Calculated properties

At the SG4 level, NaAuZn$_2$Sn intermetallic (I4mm, No. 107) shows a density of states within about 0.2 eV of the Fermi level of 0.407 states/eV per atom.
At the r2SCAN meta-GGA level, In$_2$AlSb$_3$ (indium aluminum antimonide) (P3m1, No. 156) (keeping the In$_2$GaSb$_3$ lattice) shows a computed smallest direct gap of 0.534 eV.
According to rVV10, IrSF (P3m1) has a lowest optical phonon at the zone centre (negative if imaginary) of 221.9 cm⁻¹.
At the HSE06 hybrid DFT level, Al$_5$NAs$_4$ (Imm2, No. 44) shows a volume of 19.7 Å³ per atom.
At the r2SCAN meta-GGA level, Lu$_3$NbO$_7$ (lutetium niobium oxide) (Cmcm, No. 63) (keeping the La$_3$NbO$_7$ lattice) shows a mean distance to the nearest neighbour of 2.152 Å and a mean distance from the Lu site to its first shell of neighbours of 2.495 Å.
At the r2SCAN meta-GGA level, La$_2$Ag intermetallic (I4/mmm, No. 139) shows a resistivity times mean free path, ρλ (along c) of 12.98 10⁻¹⁶ Ω m².
At the HSE06 hybrid DFT level, Ba$_3$P$_2$O$_8$ (R$\bar{3}$m, No. 166) (under +4.5% shear between [1$\bar{1}$00] and [11$\bar{2}$0]) shows a computed band gap of 7.02 eV.
According to HISS, ZrTaRu2 (Fm-3m) has an elastic constant C44 of 102.9 GPa, a Poisson's ratio (Hill average) of 0.308, a longitudinal speed of sound in a polycrystal of 5.708 km/s, a transverse speed of sound in a polycrystal of 3.006 km/s and an elastic Debye temperature of 395.8 K.
At the HSE06 hybrid DFT level, CuAlSTe (Cc) (+1% biaxial strain in the (001) plane) shows a computed smallest direct gap of 2.446 eV.
According to EAM (force field), D022 TaPd$_3$ (I4/mmm, No. 139) has a lowest optical phonon at the zone centre (negative if imaginary) of 98.14 cm⁻¹.
At the HSE06 hybrid DFT level, NbIr intermetallic (P2/m, No. 10) shows a density of states within about 0.2 eV of the Fermi level of 0.744 states/eV per atom.
At the GGA-PBEsol level, BaSrNiGa intermetallic (R3m, No. 160) (under 2 GPa pressure) shows a density of states within about 0.2 eV of the Fermi level of 1.045 states/eV per atom and a mean Fermi velocity of 2.883 10⁵ m/s.
At the r2SCAN meta-GGA level, Ti3Zn2Ga (P4/mmm) shows a resistivity at 300 K of 27.9 μΩ cm.
As measured, GaSe (R3m) has a band gap of 2.0 eV. At the optB88-vdW level, γ-GaSe (R3m) shows a computed smallest direct gap of 0.504 eV.
Experiment gives SnS0.8Se0.2 (alloy, orthorhombic, Pnma) a smallest direct gap of 1.2 eV (film, UV-Vis transmission). At the HISS level, Sn5S4Se (I4/mmm) (on the lattice of Pb5S4Se) shows a computed smallest direct gap of 0.360 eV.
According to DFT-LDA, Ru2Pt3Ag (P4/mmm) (on the lattice of Ru2Ni3Ag) has a density of states within about 0.2 eV of the Fermi level of 0.965 states/eV per atom.
According to r2SCAN+D3(BJ), Cs$_2$KAl$_3$Bi$_3$H$_3$ (R3, No. 146) (remark: doubtful) has a mean electronic relative permittivity of 8.164 and a long-wavelength refractive index (mean over directions) of 2.857.
According to PET-OMAD-S (machine-learned potential), Pd$_7$Zn intermetallic (I4/mmm, No. 139) has a volume of 14.3 Å³ per atom.
According to GGA-PBEsol, Cd$_2$HgZnS$_4$ (cadmium mercury zinc sulfide) (P$\bar{4}$m2, No. 115) (remark: doubtful) has a mean electronic relative permittivity of 7.929 and a long-wavelength refractive index (mean over directions) of 2.816.
According to PET-OMat-S (machine-learned potential), BeNa2SnS4 (I-4) has a volume of 23.1 Å³ per atom.
According to r2SCAN meta-GGA, CdMg$_7$O$_8$ (cadmium magnesium oxide) (P3m1, No. 156) (remark: without LO-TO splitting) has a top optical phonon of 580 cm⁻¹.
At the r2SCAN+SOC level, ScZrSi$_2$P$_2$ (P4mm, No. 99) (keeping the ScZrSi$_2$As$_2$ lattice) (remark: doubtful) shows a density of states within about 0.2 eV of the Fermi level of 0.484 states/eV per atom.
According to rVV10, MnSF (P3m1, No. 156) (remark: not the ground state) has a lowest optical phonon at the zone centre (negative if imaginary) of 145.9 cm⁻¹.
At the PBEsol+DMFT level, FeNi$_5$ intermetallic (P4/mmm, No. 123) shows a largest lasting moment of a d shell in the paramagnet of 2.286 μB and a largest instantaneous moment of a d shell of 2.636 μB.